Simulation summary

Compound; Space group; System; Method; Remark; Highest zone-center phonon frequency [cm⁻¹]; measured
CuGe2MnY; I-4m2; -; HISS; without LO-TO splitting; 265; -
S4Sc3; I4/mmm; -; PET-MAD-S 1.6 (machine-learned potential); without LO-TO splitting; 321; -
K2O5P2S; Imm2; -; SevenNet-l3i5 (machine-learned potential); without LO-TO splitting; 1182; -
Rh7Co; Fm-3m; -; HISS; "not the ground state; without LO-TO splitting"; 256; -
IrLiSe2; R-3m; ε_biax = -1.5% in the (11-20) plane; r2SCAN meta-GGA; without LO-TO splitting; 214; -
F6GaRbSn; P1; -; PET-MAD-S 1.6 (machine-learned potential); "doubtful; without LO-TO splitting"; 567; -
Si5C; P3m1; +1.6% biaxial strain in the (0001) plane; GGA-PBEsol; without LO-TO splitting; 723; -
BaLu2O4; Cmcm; -; HSE12s; without LO-TO splitting; 609; -
delafossite CoO2Pd; -; ε_biax = +0.8% in the (10-10) plane; r2SCAN meta-GGA; without LO-TO splitting; 698; unstrained CoO2Pd (delafossite, R-3m): highest zone-centre phonon = 730 cm⁻¹ (single crystal)
As3La3LuSb3Y2; Cm; -; MACE-MPA-0 (machine-learned potential); without LO-TO splitting; 167; -
Al3Co2; P-3m1; -; optB88-vdW; without LO-TO splitting; 375; -
Ti2AlSiGe; Imm2; -; GGA-PBEsol; without LO-TO splitting; 455; -
LiTaO3; Pm-3m; -; GGA-PBEsol; without LO-TO splitting; 604; -
MgTe2Zn; I-42d; ε_biax = -1% in the (110) plane; r2SCAN meta-GGA; without LO-TO splitting; 262; -
In2LaN5Sc2; C2/m; -; PET-OMAD-S (machine-learned potential); without LO-TO splitting; 590; -
CrRh5; Cmmm; -; GGA-PBEsol; without LO-TO splitting; 269; -
Ti2PtS4Se2; C2/m; -; rVV10; without LO-TO splitting; 343; -
Al2Ga2InP5; I-4m2; at the lattice parameters of InGa2Al2As5; HSE06 hybrid DFT; without LO-TO splitting; 410; -
NbPt3Se2Te6; P3m1; -; r²SCAN+rVV10; without LO-TO splitting; 243; -
InSc2Zr; P4/mmm; ε_biax = -1% in the (001) plane; GGA-PBEsol; without LO-TO splitting; 210; -
Ca2MgTe3; P-3m1; -; PET-OMAD-S (machine-learned potential); without LO-TO splitting; 250; -
CdSe2Zn; P-4m2; -; r2SCAN meta-GGA; without LO-TO splitting; 218; -
AcAgOS; P4/nmm; at the lattice parameters of AcAgOSe; HSE06 hybrid DFT; without LO-TO splitting; 437; -
Ge2Ru; C2/m; [100] axis strained by +1%, remaining dimensions unchanged; GGA-PBEsol; without LO-TO splitting; 325; -
AgAlS2; Pna21; at 2 GPa; r2SCAN meta-GGA; without LO-TO splitting; 475; -
AgNiTe; F-43m; -; PET-OMat-S (machine-learned potential); without LO-TO splitting; 175; -
SrCaRh4Sn4; Cmmm; -; PET-OMAD-S (machine-learned potential); without LO-TO splitting; 232; -
ZrS2; R-3m; at 2 GPa; rev-vdW-DF2; without LO-TO splitting; 327; ZrS2 (1T trigonal (phase I), P-3m1) at ambient pressure: highest zone-centre phonon = 332.7 cm⁻¹ (powder, Raman scattering)
hafnium ditelluride (HfTe2); P6_3mc; ε_biax = +1% in the (0001) plane; rVV10; without LO-TO splitting; 172; -
InRh2Ta; Fm-3m; -; GGA-PBEsol; without LO-TO splitting; 185; -
Bi3S3Se2; I4/mmm; -; rVV10; without LO-TO splitting; 450; -
InGa4N5; R3m; -; PET-OMat-S (machine-learned potential); without LO-TO splitting; 689; -